Calculated properties

* chalcopyrite ZnSiAs2 (I-42d): HSE06 hybrid DFT mean atomic volume 21.7 A^3/atom
* CaGeTe₂ (Pm, #6): r2SCAN+rVV10 mean atomic volume 30.5 A^3/atom
* AgTe3 (Im-3m): vdW-DF-cx mean atomic volume 27.7 A^3/atom [expt.: AgTe3 (R3m): volume 28.44 Å³/atom (diffraction)]
* Ca₂Ir₆B (Fm-3m, #225): r2SCAN meta-GGA mean atomic volume 15.1 A^3/atom
* zincblende iron mononitride: DFT (PBEsol) mean atomic volume 9.1 A^3/atom [expt.: volume 9.99 Å³/atom (diffraction)]
* Al₃BN₄ (Cm, #8): r2SCAN meta-GGA mean atomic volume 9.3 A^3/atom
* ilmenite-type nickel titanate: r2SCAN meta-GGA mean atomic volume 10.0 A^3/atom [expt.: volume 10.08 Å³/atom (diffraction)]
* Sc₂Ni₆B (Fm-3m, #225): r2SCAN meta-GGA mean atomic volume 11.8 A^3/atom
* CeHfNi₂ (Amm2, #38): r2SCAN meta-GGA mean atomic volume 17.8 A^3/atom
* V₂GeC MAX phase: r2SCAN meta-GGA mean atomic volume 11.7 A^3/atom
* Ba₃Ti₃O₈ (P-1, #2): r2SCAN+U mean atomic volume 14.2 A^3/atom
* scheelite-type potassium perruthenate: HSE06 hybrid DFT mean atomic volume 17.7 A^3/atom [expt.: volume 17.03 Å³/atom (diffraction)]
* Ga₂Si₂O₇ (P2₁/c, #14): HSE06 hybrid DFT mean atomic volume 11.0 A^3/atom
* Fe₂CoAl₄ (I4/mmm, #139): r2SCAN meta-GGA mean atomic volume 11.9 A^3/atom
* NaSrP₃O₉·3H₂O (P-1, #2): r2SCAN0 mean atomic volume 11.0 A^3/atom
* AgCoPO₄ (P-1, #2): r2SCAN+U+rVV10 mean atomic volume 11.5 A^3/atom [expt.: volume 11.54 Å³/atom (diffraction)]
* Cu₃GeTe₄ (I-42m, #121): r2SCAN+rVV10 mean atomic volume 25.8 A^3/atom
* chalcopyrite CdSiAs2 (I-42d): r2SCAN+rVV10 mean atomic volume 23.7 A^3/atom
* SrCaGe (Pnma): r2SCAN meta-GGA mean atomic volume 30.5 A^3/atom [expt.: volume 30.77 Å³/atom (diffraction)]
* Ge2As2Se5 (P-3m1): vdW-DF-cx mean atomic volume 22.2 A^3/atom
* Zr₂IrAl₃ (R-3m, #166): r2SCAN meta-GGA mean atomic volume 17.0 A^3/atom
* NiOsO₄ (Cmmm, #65): r2SCAN+U mean atomic volume 10.5 A^3/atom
* Sc₃Ge₂S (Immm, #71): r2SCAN meta-GGA mean atomic volume 19.9 A^3/atom
* Rb₅Au₂Bi (I4/mcm, #140): r2SCAN meta-GGA mean atomic volume 43.4 A^3/atom